{"compound": "HfTaS2Se2", "space_group": "C2/m", "system": "-2.25% biaxial strain in the (100) plane", "method": "rev-vdW-DF2", "average volume per atom [Å³/atom]": 21.2}
{"compound": "IrCu5", "space_group": "P4/mmm", "method": "r²SCAN+SOC", "average volume per atom [Å³/atom]": 12.0}
{"compound": "rhombohedral Ir3Zn4", "space_group": "No. 166", "method": "HSE", "average volume per atom [Å³/atom]": 14.9}
{"compound": "cubic Cs2PdH6", "space_group": "No. 225", "method": "GGA-PBEsol", "average volume per atom [Å³/atom]": 19.4}
{"compound": "orthorhombic RbPaF6", "space_group": "No. 67", "system": "2.5 GPa", "method": "r²SCAN+D3(BJ)", "average volume per atom [Å³/atom]": 16.5, "measured": "RbPaF6 (Cmme) at ambient pressure: volume = 17.73 Å³/atom (diffraction)"}
{"compound": "AlSiGe2C3N", "space_group": "Pm", "method": "r²SCAN+D3(BJ)-ATM", "average volume per atom [Å³/atom]": 11.1}
{"compound": "BeOsSi", "space_group": "I4mm", "method": "HSE", "average volume per atom [Å³/atom]": 11.2}
{"compound": "cubic HfWMn4", "space_group": "No. 216", "system": "uniaxial [111] strain of +1.5%", "method": "PET-OMAD-S (machine-learned potential)", "average volume per atom [Å³/atom]": 12.8}
{"compound": "monoclinic Y2NiZn", "space_group": "No. 11", "system": "uniaxial [001] strain of +1.6%", "method": "GGA-PBEsol", "average volume per atom [Å³/atom]": 20.8}
{"compound": "orthorhombic HfTi3C2N2", "space_group": "No. 47", "system": "-1% biaxial strain parallel to (001)", "method": "GGA-PBEsol", "average volume per atom [Å³/atom]": 10.1}
{"compound": "La4Zn4Al3In", "space_group": "Pm", "system": "-0.75% uniaxial strain along [100]", "method": "HSE", "average volume per atom [Å³/atom]": 23.9}
{"compound": "hexagonal ZrPtGa", "space_group": "No. 189", "method": "GGA-PBEsol", "average volume per atom [Å³/atom]": 17.3}
{"compound": "monoclinic Pb2SiTeSe3", "space_group": "No. 11", "method": "GGA-PBEsol", "average volume per atom [Å³/atom]": 27.7}
{"compound": "tetragonal TiGe2", "space_group": "No. 139", "method": "HSE", "average volume per atom [Å³/atom]": 15.9, "measured": "TiGe2 (Fddd): volume = 15.97 Å³/atom (diffraction)"}
{"compound": "monoclinic ordered ZnTe0.375Se0.625", "space_group": "No. 8", "method": "r²SCAN+rVV10", "average volume per atom [Å³/atom]": 24.8}
{"compound": "In2Ti2O7", "space_group": "C2/m", "system": "+2% biaxial strain in the (001) plane", "method": "SevenNet-l3i5 (machine-learned potential)", "average volume per atom [Å³/atom]": 14.4}